DFT results

According to DFT (PBEsol), wurtzite CdTe (P63mc) (-1% uniaxial strain along [1-100]) has a mean atomic volume of 34 Å³/atom. As measured, unstrained CdTe (F-43m) has a volume of 34.01 Å³/atom (diffraction).
At the PET-OMat-S (machine-learned potential) level, Cd$_{2}$SSe (P3m1) (at the lattice parameters of Hg$_{2}$SSe) shows an elastic stiffness coefficient c$_{44}$ of 14.89 GPa, a ν$_{H}$ of 0.323, a longitudinal wave velocity of the polycrystalline aggregate of 3.630 km/s, a transverse elastic wave velocity in the polycrystal of 1.858 km/s and a Debye temperature from elastic constants of 201.9 K.
At the PBE+D3(BJ) level, PtSeTe (P3m1) (at 2 GPa) shows a mean atomic volume of 21 Å³/atom.
According to WC, ZrAl2Sn (Pmm2) (-2% uniaxial strain along [100]) has a DOS within ~0.2 eV of E$_{F}$ of 0.403 states/eV per atom and a mean Fermi speed of 4.899 10⁵ m/s.
According to DFT (PBE), YInGa$_{4}$N$_{6}$ (Cm) (+3.6% biaxial strain in (010), no Poisson relaxation) has an average distance from each atom to its closest neighbor of 2.056 Å, a minimum first-shell coordination distance d$_{min}$ of Y of 2.293 Å and a maximum distance from Y to its first-shell neighbors of 2.357 Å.
At the DFT-LDA level, vanadium(IV) oxide (P$\bar{3}$m1) shows a magnetic moment per atom of 0.3 μB/atom.
According to DFT (PBE), Ta4Al3Ru (Im-3m) has an E$_{form}$ of 0.0 eV/atom.
According to PET-MAD-S 1.6 (machine-learned potential), KAl2Ga (F-43m) (on the lattice of KIn2Ga) has an elastic stiffness coefficient c$_{11}$ of 20.99 GPa, an elastic stiffness coefficient c$_{12}$ of 6.46 GPa and an elastic stiffness coefficient c$_{44}$ of -77.28 GPa.
At the vdW-DF2 level, Ba2CoMoO6 (Fm-3m) shows a mean atomic volume of 14 Å³/atom. In the lab, it shows a volume of 13.22 Å³/atom (diffraction).
According to r2SCAN+rVV10, Hf2NbNiSi4 (Pm) has a DOS within ~0.2 eV of E$_{F}$ of 0.401 states/eV per atom.
According to r2SCAN meta-GGA, Sn$_{7}$Si (P3m1) (-1.5% (0001) biaxial strain) has a mean atomic volume of 32 Å³/atom.
According to MACE-MPA-0 (machine-learned potential), CoPtAl2 (P3m1) has a lowest zone-centre optic mode frequency (negative when imaginary) of 26.22 1/cm.
At the DFT-LDA level, HgTe (P3221) (remark: doubtful: it relaxed to a cell whose proportions differ from the given one's by over 8%; without LO-TO splitting) shows a maximum zone-center phonon frequency (no LO-TO splitting) of 149 1/cm. When HgTe (zinc blende, F-43m) is measured, the highest zone-centre phonon is 116 cm⁻¹ (film, 1.5 K, resonant Raman scattering).
At the DFT (PBEsol) level, AlBN$_{2}$ (P3m1) (-2.4% (0001) biaxial strain) shows a unit-cell edge length a of 2.783 Å, a unit-cell edge length c of 4.705 Å, a mass per unit volume of 3.463 g/cm^3, an average distance from each atom to its closest neighbor of 1.627 Å, a minimum first-shell coordination distance d$_{min}$ of Al of 1.781 Å and a maximum distance from Al to its first-shell neighbors of 1.889 Å.
According to DFT-LDA, TaNbP$_{2}$ (Imm2) (-1% (010) biaxial strain) has a unit-cell edge length a of 3.261 Å, a unit-cell parameter b of 3.336 Å, a unit-cell edge length c of 11.14 Å, a mass per unit volume of 9.205 g/cm^3, an average distance from each atom to its closest neighbor of 2.494 Å and a minimum first-shell coordination distance d$_{min}$ of Nb of 2.487 Å.
At the DFT (PBEsol) level, K$_{2}$TlScBr$_{6}$ (Fm$\bar{3}$m) (at 8 GPa) shows a unit-cell edge length a of 10.54 Å, a mass per unit volume of 4.579 g/cm^3, an average distance from each atom to its closest neighbor of 2.769 Å, a minimum first-shell coordination distance d$_{min}$ of K of 3.729 Å, a maximum distance from K to its first-shell neighbors of 3.729 Å and a relative volume variation of -20.79 %.
According to DFT (PBEsol), barium dicarbide (I4/mmm) (at the lattice parameters of SrC$_{2}$) has a calculated band gap E$_{g}$ of 0.5 eV.
According to SevenNet-0 (machine-learned potential), BSbO$_{4}$ (P3$_{1}$21) has a lowest zone-centre optic mode frequency (negative when imaginary) of 49.88 1/cm.
According to HSEsol, NaH6TeO6F (R3) has a calculated lowest direct bandgap of 5.350 eV.
At the SevenNet-l3i5 (machine-learned potential) level, LiZn$_{2}$Tl (I4/mmm) shows an elastic stiffness coefficient c$_{11}$ of 49.81 GPa, an elastic stiffness coefficient c$_{12}$ of 37.62 GPa, an elastic stiffness coefficient c$_{13}$ of 35.25 GPa, an elastic stiffness coefficient c$_{33}$ of 50.30 GPa and an elastic stiffness coefficient c$_{44}$ of 0.18 GPa.
At the MACE-MPA-0 (machine-learned potential) level, AgCuAl$_{4}$ (P4/mmm) (remark: without LO-TO splitting) shows a maximum zone-center phonon frequency (no LO-TO splitting) of 291 1/cm.
At the DFT-LDA level, InBN$_{2}$ (R3m) shows a mean atomic volume of 10 Å³/atom.
According to rVV10, SnCdSSe (P4/mmm) has a mass per unit volume of 5.726 g/cm^3, an average distance from each atom to its closest neighbor of 2.872 Å, a unit-cell edge length a of 4.156 Å, a unit-cell edge length c of 5.745 Å and a mean distance d$_{avg}$ of the 3 nearest atoms from the Cd site of 2.894 Å.
At the RPBE level, ZrTiSi2 (P21/m) shows a DOS within ~0.2 eV of E$_{F}$ of 0.293 states/eV per atom.